DFT results

| Crystal | Symmetry | Case | experiment | Functional | Remark | Result |
|---|---|---|---|---|---|---|
| WTiO4 | Cmmm | - | - | PET-OMAD-S (machine-learned potential) | without LO-TO splitting | top zone-centre optical mode 696 cm^-1 |
| Hf3TiVN5 | Imm2 | +1% uniaxial strain along [010] | - | GGA-PBE | doubtful | density of states within about 0.2 eV of the Fermi energy 0.561 states/eV per atom; energy relative to the unstrained structure 1.648 meV atom⁻¹; uniaxial normal stress (compression negative) 4.805 GPa |
| ordered RuZr0.5Ti0.5N2 | Cmmm | at 2 GPa | - | GGA-PBEsol | - | lattice parameter a 6.131 Å; cell parameter along the b axis 8.598 Å; cell length c 3.035 Å; D_calc 8.246 g/cm^3; average nearest-neighbour interatomic distance 2.114 Å; average nearest-neighbor distance at the 6-coordinate Ru site 2.156 Å |
| SnSe2 | P42/mnm | - | SnSe2 (trigonal, P-3m1): band gap 0.97 eV (indirect) | GGA-PBEsol | - | calculated band-gap energy 0.0 eV |
| CaZnAsI | P3m1 | - | - | revPBE+D3(BJ) | - | calculated band-gap energy 0.0 eV |
| ScVSi2 | Pmc21 | +1.5% uniaxial strain along [001] | - | PET-MAD-S 1.6 (machine-learned potential) | - | energy relative to the unstrained structure 1.426 meV atom⁻¹; uniaxial normal stress (compression negative) 1.980 GPa |
| Sc2Ga2AlN5 | I4mm | - | - | GGA-PBE | - | D_calc 5.246 g/cm^3; average nearest-neighbour interatomic distance 2.069 Å; lattice parameter a 3.112 Å; cell length c 21.33 Å; average nearest-neighbor distance at the 6-coordinate Ga site 2.159 Å |
| NbP | P-6m2 | - | NbP (non-centrosymmetric tetragonal, I41md): band gap 0 eV (metallic, no gap) | BLYP | - | calculated band-gap energy 0.0 eV |
| ordered W0.5Mo0.5SSe | - | 2D slab, +0.75% biaxial strain in its plane | - | Stillinger-Weber (force field) | without LO-TO splitting | top zone-centre optical mode 466 cm^-1 |
| zinc blende InP | F-43m | -2.25% uniaxial strain along [110] | - | GFN1-xTB (tight binding) | - | energy relative to the unstrained structure 3.086 meV atom⁻¹; uniaxial normal stress (compression negative) -1.653 GPa |
| ordered Cd0.5Zn0.5O | R3m | - | - | PET-OMAD-S+D3(BJ) (machine-learned potential) | - | mean atomic volume 14 Å3/atom |
| Ti2Ga | P63/mmc | - | - | GGA-PBEsol | - | density of states within about 0.2 eV of the Fermi energy 1.155 states/eV per atom |
| ordered Mg0.5Zn0.5O | P-4m2 | at 5 GPa | Mg0.5Zn0.5O (alloy, P63mc): band gap 4.5 eV (film) | GW (G0W0@PBEsol) | - | calculated smallest valence-to-conduction band gap at the same k-point 3.953 eV |
| BaCuB2O5 | C2 | +4.5% biaxial strain in the (001) plane | - | PET-OMat-S (machine-learned potential) | - | energy relative to the unstrained structure 19.23 meV atom⁻¹; average of the two in-plane principal stresses (tension taken as positive) 5.071 GPa |
| BiF3 | Fm-3m | - | volume 12.10 Å³/atom (295 K, diffraction) | GGA-PBE | - | mean atomic volume 12 Å3/atom |
| ZrPtS2Se2 | - | sheet | - | GFN1-xTB (tight binding) | doubtful: this method may have relaxed the cell to another structure than the given one; without LO-TO splitting | top zone-centre optical mode 318 cm^-1 |
| Cd2AsH | P4/mmm | - | - | GGA-PBEsol | - | heat of formation 0.2 eV per atom |
| CaMgTi2P4 | P4/mmm | - | - | r²SCAN | - | C33 221.2 GPa; C44 47.44 GPa; Poisson's ratio (Voigt–Reuss–Hill average) 0.251; polycrystalline P-wave velocity 7.215 km/s; transverse elastic wave velocity in the polycrystal 4.158 km/s; Debye temperature Θ_D from the average sound velocity 524.9 K |
| FeCoSi4 | Imma | - | - | GGA-PBE | - | bulk elastic modulus 177 GPa |
| BaCdBiF | P4/nmm | +1% uniaxial strain along [001] | - | PET-MAD-S 1.6 (machine-learned potential) | without LO-TO splitting | top zone-centre optical mode 214 cm^-1 |
| B2 AgZn | - | +2% uniaxial strain along [111] | - | r²SCAN+D3(BJ)-ATM | - | density of states within about 0.2 eV of the Fermi energy 0.234 states/eV per atom; average band velocity magnitude at E_F 15.14 10⁵ m/s; energy relative to the unstrained structure 3.439 meV atom⁻¹; uniaxial normal stress (compression negative) 3.456 GPa |
| PtAgCuAl | Pmmm | +0.8% uniaxial strain along [010] | - | SevenNet-l3i5 (machine-learned potential) | - | mean atomic volume 15 Å3/atom |
| NbWS4 | P-6m2 | +1% biaxial strain in the (0001) plane | - | PBE+D3(BJ) | - | density of states within about 0.2 eV of the Fermi energy 0.434 states/eV per atom; energy relative to the unstrained structure 2.735 meV atom⁻¹; average of the two in-plane principal stresses (tension taken as positive) 2.643 GPa |
| ordered Ge0.9Si0.1 | R3m | +1.5% biaxial strain in the (10-10) plane | - | GGA-PBE | - | energy relative to the unstrained structure 4.209 meV atom⁻¹; average of the two in-plane principal stresses (tension taken as positive) 1.984 GPa |